At the r2SCAN meta-GGA level, MnFe$_3$ (010) [Cmmm, No. 65] (4.0 Å thick film) shows a calculated bandgap of 0.00 eV.
At the r²SCAN+D3(BJ) level, ZnCd3Te3Se [R3m] shows a calculated bandgap of 1.14 eV.
At the rSCAN level, Ta$_4$Fe$_4$BiSb$_3$ [P$\bar{4}$3m, No. 215] shows a calculated bandgap of 1.03 eV.
In experiments on bulk NbN (Fm-3m), the band gap is 0 eV (a metal, no gap). According to r²SCAN+rVV10, delta′-niobium(III) nitride (10$\bar{1}$0) [P6$_3$/mmc, No. 194] (12.8 Å thick film) has a calculated bandgap of 0.00 eV.
According to DFT (PBE), HfZrO4 [Pc] has a calculated bandgap of 3.95 eV.
According to PBE0@PBE, H4NBr [P-43m] has a calculated bandgap of 6.15 eV.
Experiment gives TiO2 (anatase, I41/amd) a band gap of 3.21 eV. At the SCAN level, TiO2 [P3121] shows a calculated bandgap of 3.86 eV.
According to DFT (PBE), RuCu$_2$ [I4/mmm, No. 139] has a calculated bandgap of 0.00 eV.
Experiment gives KSnAs (P63mc) a band gap of 0.65 eV (powder, diffuse reflectance). According to DFT (PBEsol), KSnAs [P6$_3$mc, No. 186] has a calculated bandgap of 0.39 eV.
In experiments on Al2O3 (C2/m), the band gap is 7.4 eV (θ). At the r2SCAN meta-GGA level, θ-aluminium oxide shows a calculated bandgap of 5.57 eV.
According to HSE06 hybrid DFT, ordered Ge$_{0.4}$Si$_{0.6}$ (110) [C2/m, No. 12] (7.7-Å-thick slab passivated with hydrogen) has a calculated bandgap of 2.19 eV.
At the HSE06@PBE level, Al$_5$GaSb$_6$ [Cm, No. 8] shows a calculated bandgap of 1.57 eV.